FeS (space group P63/mmc) | PBEsol | K0 204 GPa [expt.: FeS (P-62c): bulk modulus 82 GPa (300 K, compression data)]